formula, symmetry, theory, remark, result, measured
tetragonal AlTi4N5 (aluminum titanium nitride), "I4/mmm, no. 139", DFT (r2SCAN), -, "spectral width of the hyperbolic region 0.09 eV; CIELAB chroma C*ab 54; CIE 1976 lightness (L*) 83; a* (+ red, − green) -2; b* color value (+ yellow, − blue) 54; smallest principal plasma frequency ħω_p 3.37 eV", -
monoclinic MgZrTa2O8 (magnesium zirconium tantalum oxide), "C2/c, no. 15", DFT (r2SCAN), -, total magnetic moment per atom 0.00 Bohr magnetons per atom, -
rhombohedral CuSbBr, "R-3m, no. 166", r2SCAN+rVV10, -, average volume per atom 26.4 Å³/atom, -
hexagonal ZrCl2 (zirconium chloride), "P63/mmc, no. 194", HSE06+D3, -, computed Eg^dir 2.11 eV; ρ_calc 4.40 g/cm^3; energy above the lowest-energy combination of other phases -110 meV atom⁻¹, -
orthorhombic Rh2Sb (rhodium antimonide), "Pnma, no. 62", DFT (r2SCAN), -, average volume per atom 16.1 Å³/atom, volume = 15.89 Å³/atom (diffraction)
Au4Sn5, R3m, r2SCAN+rVV10, -, solar absorptance of a flat surface 19 %; negative of the ratio of the real to the imaginary part of the permittivity at 633 nm 1.15; power reflection coefficient at 633 nm 80 %; daylight transmittance at a film thickness of 10 nm 16 %; polarization contrast in reflectance at 633 nm 2 points; average interband ε2 from 800 to 2500 nm 61.8, -
RbTlTeO3, Pmn21, DFT (r2SCAN), -, average volume per atom 22.8 Å³/atom, -
orthorhombic Mo2ReAlSi3B2, "Amm2, no. 38", DFT (r2SCAN), -, enthalpy of formation -0.34 eV per atom, -
monoclinic LuYC2Br2, "Cm, no. 8", r2SCAN+rVV10, -, enthalpy of formation -1.27 eV per atom, -
brannerite-type MgV2O6, -, "r2SCAN, of the electrons alone, at long wavelengths", -, birefringence 0.420; n 2.219, -
ThPdAs2, P4/nmm, DFT (r2SCAN), the magnetic order is undecided, maximum local magnetic moment 0.10 Bohr magnetons; saturation magnetization 0.02 T; absolute value of the spin polarization at EF 7 %; energy advantage of parallel spin alignment over the best alternative arrangement 1.4 meV per magnetic atom, -
CaIn2Te4, Cccm, r2SCAN+rVV10, -, CBM effective mass 0.31 m_0, -
tetragonal ordered SrIn2.5Al0.5, "P4/mmm, no. 123", DFT (r2SCAN), -, average volume per atom 27.2 Å³/atom, -
delafossite CuScO2, "R-3m, no. 166", "HSE06, on the structure from r2SCAN, of the electrons alone", -, HSE06 refractive index 2.157; birefringence Δn calculated with HSE06 0.176, -
triclinic NOBrF6, "P1, no. 1", r2SCAN+D4, -, computed Eg^dir 3.53 eV, -
LaCo6Ni6B6, R-3m, DFT (r2SCAN), -, average volume per atom 10.0 Å³/atom, -